When MgCu2-type ZrFe₂ is calculated with PBEsol, the elastic constant C33 is 252 GPa, the elastic constant C44 is 86.9 GPa and the elastic constant C66 is 86.9 GPa. When δ-CsPbI₃ (Pnma) is calculated with revPBE+D3, the formation energy is -1.04 eV/atom. In the lab, it shows a formation enthalpy of -538.9 kJ/mol (solution calorimetry in DMSO). When Bi₂CdS₄ (C2/m) is calculated with r2SCAN, the volume is 25.1 Å³/atom. When PrNi₅ (P6/mmm) is calculated with r2SCAN+D4, the lattice constant a is 4.928 Å and the lattice constant c is 3.918 Å. As measured, it has a = 4.958, c = 3.98 Å (diffraction). We ran rev-vdW-DF2 on Sr-åkermanite (Sr2MgSi2O7) (P-421m) and found that its volume is 13.9 Å³/atom. As measured, it has a volume of 13.81 Å³/atom (293 K, diffraction). We ran vdW-DF2 on Hf₂Au (I4/mmm) and found that its formation energy is -0.42 eV/atom. We ran DD-r2SCANH with spin-orbit coupling on palmierite-type Ba₃V₂O₈ (on the r2SCAN structure) and found that its calculated least direct gap is 6.83 eV. Experimentally, Ba3V2O8 (R-3m) has an optical gap of 4.0 eV (rhombohedral, fundamental absorption boundary, optical absorption). When Ba₂TiO₄ (P2₁/c) is calculated with SCAN, the formation energy is -3.32 eV/atom. As measured, it has a formation enthalpy of -2243 kJ/mol, or -3.321 eV per atom. We ran LC-ωPBE on CsCeCdSe₃ (Cmcm) (on the r2SCAN+rVV10 structure) and found that its calculated least direct gap is 7.78 eV. In experiments on CsCeCdSe3 (Cmcm), the band gap is 2.4 eV (orthorhombic). We ran LAK on α-Li2IrO3 (C2/m) and found that its formation energy is -1.59 eV/atom. When pyrite FeS₂ is calculated with BLYP, the static dielectric constant is 25.5. Experimentally, it has a static permittivity of 24.11. When CaC2-type BaC₂ is calculated with PBEsol, the lattice constant a is 4.315 Å and the lattice constant c is 7.172 Å. When it is measured, a = 4.4, c = 7.06 Å (C11 type). When GdSi (Pnma) is calculated with r2SCAN, the formation energy is -0.82 eV/atom. We ran HSEsol on calcium ferrite-type SrIn₂O₄ and found that its volume is 12.9 Å³/atom. In experiments on it, the volume is 13.10 Å³/atom (diffraction). When ulexite (NaCaB₅O₆(OH)₆·5H₂O) is calculated with optB86b-vdW, the isotropic shear modulus is 19.6 GPa, the isotropic Young's modulus is 50.8 GPa, the isotropic Poisson's ratio is 0.295, the elastic constant C11 is 83.6 GPa, the elastic constant C12 is 19.8 GPa and the elastic constant C13 is 22.5 GPa. When Mn₃Al₂Si₃O₁₂ (Ia3̄d) is calculated with PBE+D3 (remark: D3 may have made this false), the lattice constant a is 11.638 Å. As measured, it has a = 11.614 Å (spessartine, synthetic end member).